PBEsol predicts that PbCdSe2 (P4/mmm) (at 1.5 GPa) has a mean atomic volume of 25.7 A^3/atom.

LDA gives ordered Cd0.5Hg0.5Te (P3m1, no. 156) (+2% biaxial strain in the (0001) plane) a mean atomic volume of 34.6 A^3/atom.

LDA predicts that HgZnAsBr (R3m) has a mean atomic volume of 27.7 A^3/atom.

MACE-MPA-0 (machine-learned potential) predicts that HfNbC2 (R-3m, no. 166) has a mean atomic volume of 11.9 A^3/atom.

PBE predicts that TiCoGe (P-62m, no. 189) (+1.2% biaxial strain in the (11-20) plane) has a mean atomic volume of 13.9 A^3/atom.

Experiment gives LuBi2O4Cl (P4/mmm) a volume of 16.18 Å³/atom (diffraction). PBEsol+D3 gives LuBi2O4Cl (P4/mmm, no. 123) a mean atomic volume of 15.7 A^3/atom.

MACE-MPA-0 (machine-learned potential) gives TiTaRu2 (P4/mmm) (at 2 GPa) a mean atomic volume of 15.0 A^3/atom.

PBE gives TiPtSiGe (Pmc21) (+3% biaxial strain in the (001) plane) a mean atomic volume of 16.7 A^3/atom.

r2SCAN predicts that dicalcium stannide (Pnma, no. 62) has a mean atomic volume of 32.1 A^3/atom.

In experiments on unstrained CrSb (P63/mmc), the volume is 19.88 Å³/atom (diffraction). PET-OMat-S (machine-learned potential) gives NiAs-type chromium monoantimonide (P6_3/mmc, no. 194) (-1% uniaxial strain along [11-20]) a mean atomic volume of 20.5 A^3/atom.

Stillinger-Weber (force field) gives Hg3S2Se (P3m1, no. 156) a mean atomic volume of 26.1 A^3/atom.

PBE predicts that MgCd2S3 (P6_3mc, no. 186) (at 6 GPa) has a mean atomic volume of 22.9 A^3/atom.

PBEsol predicts that Cs2WF4Cl2 (P4/mmm) has a mean atomic volume of 21.4 A^3/atom.

PBEsol gives ordered Ge0.75Si0.25 (P3m1, no. 156) (-0.75% biaxial strain in the (0001) plane) a mean atomic volume of 21.9 A^3/atom.

PET-OMat-S (machine-learned potential) gives Ni2Cu5 (C2/m) (-1% biaxial strain in the (001) plane) a mean atomic volume of 11.3 A^3/atom.

PBE gives Na2VAlO4 (C2/m, no. 12) (no spin) a mean atomic volume of 10.1 A^3/atom.

PBE+D3(BJ) predicts that WSeTe (Pm, no. 6) has a mean atomic volume of 22.9 A^3/atom.

As measured, unstrained IrMn (P4/mmm) has a volume of 13.53 Å³/atom (diffraction). SCAN predicts that IrMn (P4/mmm, no. 123) (+1.2% biaxial strain in the (001) plane) has a mean atomic volume of 13.1 A^3/atom.

GFN1-xTB (tight binding) gives CSi5 (Amm2, no. 38) a mean atomic volume of 18.0 A^3/atom.

PET-OMat-S (machine-learned potential) gives IrCo2 (Immm) (+4.5% biaxial strain in the (010) plane) a mean atomic volume of 12.5 A^3/atom.

r2SCAN gives MgSr2TeO6 (P4/mmm, no. 123) (at 6 GPa) a mean atomic volume of 12.3 A^3/atom.

PBEsol predicts that PtAgCu2 (R3m, no. 160) has a mean atomic volume of 13.7 A^3/atom.

PBEsol gives Sr2TiNbO6 (P4/mmm, no. 123) a mean atomic volume of 12.4 A^3/atom.

SevenNet-l3i5 (machine-learned potential) predicts that FePtAs (P-62m, no. 189) has a mean atomic volume of 14.5 A^3/atom.